First-principles data

[optB88-vdW] ZrMoN2 (Pmma) (remark: doubtful: it includes the strain energy of another functional's geometry): relative energy vs. the P-3m1 ordering with 25% heteroatomic pairs = -65.33 meV/atom
[HSE06@PBE] Sb4O3S3 (C2): calculated energy band gap = 2.3 eV
[HSE06] AgNbO3 (Fd-3m): calculated energy band gap = 2.4 eV; vs experimental value: AgNbO3 (Pbcm): band gap = 2.8 eV (polycrystal, UV-vis absorption)
[PBE] Zn5S3SeTe (R3m), -3.6% biaxial strain in the (0001) plane: energy difference ΔE with respect to the unstrained lattice = 24.79 meV/atom, ⟨σ∥⟩ (tension positive) = -4.951 GPa
[HSE06@PBE] InAl5P2As4 (#25), ε_biax = +1.2% in the (010) plane: calculated energy band gap = 1.9 eV
[LDA] zirconium(III) nitride (#194), +1.5% axial strain in the [11-20] direction: length of lattice vector a = 3.150 Å, c = 5.399 Å, mass per unit volume = 7.463 g/cm3, average nearest-neighbor distance ⟨dNN⟩ = 2.256 Å, shortest Zr nearest-neighbour distance = 2.256 Å, maximum first-shell Zr–neighbour separation r_max = 2.279 Å; vs experimental value: unstrained ZrN (cubic, Fm-3m): density = 7.09 g/cm³ (298 K)
[SevenNet-l3i5 (machine-learned potential)] Mg3Hg3S4Se2 (Cm): E_form = -0.7 eV atom⁻¹
[r2SCAN] Ni8GeSi7 (Pm): E_form = -0.4 eV atom⁻¹
[r2SCAN] indium monochloride (#221): atomic volume = 28 Å^3/atom; vs experimental value: InCl (P213): volume = 29.56 Å³/atom (diffraction)
[LDA] titanium(III) phosphide (#225), initial space group C2/m: electronic density of states near the Fermi level (within about 0.4 eV) = 0.600 states/eV per atom
[HSE06] diamond-cubic germanium (#227): calculated direct band gap = 0.790 eV
[PBEsol] YNi2P2 (#139): atomic volume = 14 Å^3/atom
[r2SCAN] MoAg (#51): electronic density of states near the Fermi level (within about 0.2 eV) = 0.771 states/eV per atom, mean Fermi velocity ⟨vF⟩ = 4.082 10⁵ m/s
[PBEsol] BiRuO3 (#161), -4.5% axial strain in the [0001] direction: length of lattice vector a = 5.803 Å, c = 11.86 Å, mass per unit volume = 10.32 g/cm3, average nearest-neighbor distance ⟨dNN⟩ = 2.096 Å, shortest O nearest-neighbour distance = 2.031 Å, maximum first-shell O–neighbour separation r_max = 2.053 Å
[MACE-MPA-0 (machine-learned potential)] Ba2SrTi3O9 (#123), +1% axial strain in the [001] direction: energy difference ΔE with respect to the unstrained lattice = 0.896 meV/atom, σ_uniaxial (tensile > 0) = 2.209 GPa
[PBE] MnFePtNi (#25) (remark: doubtful): maximum first-shell Ni–neighbour separation r_max = 2.750 Å
[PBEsol] CdZn3S2Se2 (P3m1): length of lattice vector a = 3.944 Å, c = 13.14 Å, mass per unit volume = 4.977 g/cm3, average nearest-neighbor distance ⟨dNN⟩ = 2.395 Å
[LDA] In3Al2GaSe6, sheet, +0.75% uniaxial strain along a shortest lattice vector (remark: doubtful): valence band maximum below the vacuum level = 6.3 eV
[PBE] GeSiO4 (P63), -1% biaxial strain in the (0001) plane: electron effective mass m* = 0.55 m0
[r2SCAN] ScInN2 (#123): electron effective mass m* = 0.14 m0
[TPSS] ScInAl2O6 (#164): electron effective mass m* = 0.43 m0
[PBEsol] InGa2AlSb4 (#8): length of lattice vector a = 14.60 Å, b = 4.399 Å, c = 7.616 Å, mass per unit volume = 5.300 g/cm3, average nearest-neighbor distance ⟨dNN⟩ = 2.666 Å, β (conventional cell) = 100.0 deg
[PBEsol] InAgO (Cmme), at 15 GPa: b = 8.561 Å, c = 3.061 Å, mass per unit volume = 8.775 g/cm3, average nearest-neighbor distance ⟨dNN⟩ = 2.116 Å
[PBE] In5Al3N4P4 (#156), ε_biax = +3% in the (0001) plane: energy difference ΔE with respect to the unstrained lattice = 15.71 meV/atom, ⟨σ∥⟩ (tension positive) = 4.313 GPa